Simulation summary

Compound; Space group; Case; Theory; Remark; Result; expt.
perovskite TlCoF3; -; -; r2SCAN+U; -; "Raman scattering efficiency of the most intense mode 0 ×10⁻⁹ per cm per sr; Raman efficiency (total) 0 ×10⁻⁹ per cm per sr"; -
barium calcium rhenium oxide (Ba2CaReO6); P-1; -; r2SCAN meta-GGA; -; volume per atom 14.7 Å3/atom; Ba2CaReO6 (Fm-3m): volume = 14.66 Å³/atom (diffraction)
Fe2SeS; P4mm; -; r2SCAN+rVV10; -; "E_above_hull 0.0 meV per atom; atomisation energy per atom 4.36 eV/atom; theoretical density 4.70 g/cm3"; -
PuH2CP2O6; C2/m; -; r2SCAN and HSE06; -; "electronic contribution to the dielectric constant 3.27; ionic dielectric constant ε_ion 4.92; RI 1.81; linear birefringence 0.146; reflectivity below the band gap 0.083; electronic part of the polarisability (αel) 14.4 Å³ per formula unit"; -
dysprosium copper germanide (DyCuGe); P6_3mc; -; r2SCAN meta-GGA; -; median phonon energy weighted by contribution to the resistivity at 77 K 14 meV; -
In2Ru2O7; Fd-3m; -; HSE06 hybrid DFT; -; "electronic contribution to the dielectric constant 6.85; RI 2.62; linear birefringence 0.000; reflectivity below the band gap 0.200; electronic part of the polarisability (αel) 19.7 Å³ per formula unit"; -
BaTiOF4; Pbcm; conduction electrons; r2SCAN+SOC; The electrons are so heavy that they may hop rather than move in bands, which the calculation assumes; "thermoelectric power (TEP) at 900 K with doping of 1e+18 per cubic centimetre -791 μV K⁻¹; thermoelectric power (TEP) at 900 K with doping of 1e+19 per cubic centimetre -593 μV K⁻¹; thermoelectric power (TEP) at 900 K with doping of 1e+20 per cubic centimetre -394 μV K⁻¹; thermoelectric power (TEP) at 900 K with doping of 1e+21 per cubic centimetre -190 μV K⁻¹"; -
hafnium sulfide (HfS3); Cmcm; positive charge carriers (holes); r2SCAN+SOC; The undoped crystal's own electrons and holes change the coefficient by 10 μV/K or more up to 10¹⁸ per cm³ at 900 K, and the second set's often at heavier doping and lower temperature too. Those values hang on the gap, and on giving electrons and holes the same relaxation time. r2SCAN usually makes a gap too narrow. HSE06 gives these bands a gap of 1.79 eV; "thermoelectric power (TEP) at 600 K with doping of 1e+18 per cubic centimetre 662 μV K⁻¹; thermoelectric power (TEP) at 600 K with doping of 1e+19 per cubic centimetre 465 μV K⁻¹; thermoelectric power (TEP) at 600 K with doping of 1e+20 per cubic centimetre 278 μV K⁻¹; thermoelectric power (TEP) at 600 K with doping of 1e+21 per cubic centimetre 139 μV K⁻¹"; -
CuS2O7; P-1; -; r2SCAN meta-GGA; -; "rms displacement u_rms of Cu along [100] at T = 298 K 0.115 Å; square root of the b-axis mean-square displacement of Cu at 298 K 0.110 Å; square root of the c-axis mean-square displacement (MSD) of Cu at 298 K 0.108 Å; rms displacement u_rms of S along [100] at T = 298 K 0.108 Å; square root of the b-axis mean-square displacement of S at 298 K 0.108 Å; square root of the c-axis mean-square displacement (MSD) of S at 298 K 0.108 Å"; -
CaIrSn2 intermetallic; Cmcm; -; r2SCAN meta-GGA; -; "(1/ρ)(dρ/dT) at 300 K 0.35 % per K; electrical resistivity at 77 K 3.9 micro-ohm cm; 8 nm wire resistivity at 300 K along the best of three axes 31 micro-ohm cm; electronic mean free path λ at T = 300 K weighted by contribution to the current 10 nm; τ_Drude (300 K) 14 fs; electronic thermal conductivity from the Wiedemann–Franz law at 300 K 34 W/mK"; -
Ag2InBSe4; I-4; -; r2SCAN meta-GGA; signs depend on the cell's orientation; "piezoelectric stress constant (e14) -0.47 C m⁻²; piezoelectric stress constant (e15) -0.03 C m⁻²; piezoelectric stress constant (e31) -0.10 C m⁻²; piezoelectric stress constant (e36) 0.01 C m⁻²"; -
Zr5Ni4Al; P4/m; -; r2SCAN meta-GGA; -; "square root of the c-axis mean-square displacement (MSD) of Zr at 298 K 0.074 Å; rms thermal displacement of Zr atoms normal to the c axis at 298 K 0.086 Å; square root of the c-axis mean-square displacement (MSD) of Ni at 298 K 0.116 Å; rms thermal displacement of Ni atoms normal to the c axis at 298 K 0.084 Å; square root of the c-axis mean-square displacement (MSD) of Al at 298 K 0.096 Å; rms thermal displacement of Al atoms normal to the c axis at 298 K 0.083 Å"; -